First-principles data

We ran vdW-DF-cx on Fe4O5 (space group Cmcm, orthorhombic) (remark: in its own antiferromagnetic order) and found that its net magnetization is 0.0 μB per atom.
When dimorphite (As4S3) (space group Pnma) is calculated with SCAN, the lattice constant a is 9.284 Å, the lattice parameter b is 8.216 Å and the unit-cell parameter c is 10.351 Å. Experiment gives it a = 9.12, b = 7.99, c = 10.1 Å (diffraction, on the paper's own axes).
We ran HSE on LiEuPSe4 (space group Ama2) (remark: in its own antiferromagnetic order) and found that its net magnetization is 0.0 μB per atom.
When Y3Sc2Al3O12 garnet is calculated with HSE06+D3, the calculated E_g (direct) is 6.23 eV. Experiment gives it a band gap of 6.0 eV (garnet, 298 K).